First-principles data

Formula & Space group & Case & Method & Remark & Calculated band gap [eV] & expt. \\
\hline
LuScTa2O8 & P2 & - & HSE06 & doubtful & 1.7 & - \\
Mg3SnGe2Si2N8 & P1 & - & HSE06@PBE & - & 2.7 & - \\
tetragonal SiTeZr & No. 129 & - & r²SCAN+rVV10 & doubtful: it relaxed to a cell whose proportions differ from the given one's by over 8% & 0.0 & - \\
cubic perovskite O$_3$PbSn & No. 221 & - & GW (G0W0 from PBE) & - & 2.1 & O3PbSn (Fd-3m): band gap = 2.8 eV (powder, UV-vis diffuse reflectance) \\
orthorhombic AsGaInSb & No. 17 & - & PBE & - & 0.0 & - \\
AlGaCO & R3m & at 20 GPa & PBEsol & - & 0.0 & - \\
orthorhombic AlAs$_2$Ga$_2$Sb & No. 44 & under uniaxial strain of -0.75% in the [100] direction & HSE06@PBE & - & 1.1 & - \\
orthorhombic HfO$_8$Zr$_3$ & No. 38 & under biaxial strain of -0.75% in the (001) plane & HSE06@PBE & - & 6.2 & - \\
tetragonal GaSb & No. 123 & 6 GPa & revPBE+SOC & - & 0.0 & GaSb (F-43m) at ambient pressure: band gap = 0.68 eV (300 K) \\
rhombohedral GaP & No. 166 & +3.6% biaxial strain parallel to (0001), zero out-of-plane strain & HSE06@PBE & - & 1.5 & unstrained GaP (zincblende, F-43m): band gap = 2.35 eV (0 K) \\
tetragonal IrO$_2$S$_2$Sr$_2$ & No. 139 & - & r²SCAN & - & 0.0 & - \\
monoclinic Hf$_2$O$_8$TiZr & No. 6 & - & PBEsol & - & 3.0 & - \\
Ga4TeSe2S & Cm & - & GW (G0W0 from PBE) & - & 0.9 & - \\
layered hexagonal AlN & - & under biaxial strain of +1.5% in the (10-10) plane & PBE & - & 3.1 & unstrained AlN (2H, P63mc): band gap = 6.05 eV (direct) \\
HfSiC2 & P63mc & - & LDA & - & 1.0 & - \\
hexagonal MoN$_2$V & No. 194 & under biaxial strain of -0.8% in the (0001) plane & LAK & - & 0.0 & - \\
rhombohedral CSi & No. 166 & - & HSE06@PBE & - & 1.2 & CSi (6H, P63mc): band gap = 3.0 eV (300 K, indirect) \\
trigonal Mo$_3$Se$_5$Te$_3$W & No. 156 & - & LDA & - & 0.4 & - \\
rutile F$_2$Ni & - & - & r²SCAN & - & 3.0 & band gap = 9.0 eV \\
hexagonal AsGa & No. 194 & - & HSE06 & - & 0.0 & AsGa (F-43m): band gap = 1.35 eV (direct) \\
PbFCl-type ClFSr & - & under biaxial strain of +2.4% in the (001) plane & revPBE & - & 6.2 & - \\
orthorhombic AlInO$_4$Zn & No. 74 & under uniaxial strain of -3% in the [010] direction & PBEsol+D3(BJ) & - & 2.3 & - \\
rhombohedral Al$_2$O$_6$SnSr & No. 155 & - & PBEsol & - & 0.7 & - \\
HfSnS2Se2 & P3m1 & +3% biaxial strain in the (0001) plane, other dimensions held & GW (G0W0 from PBE) & - & 1.3 & - \\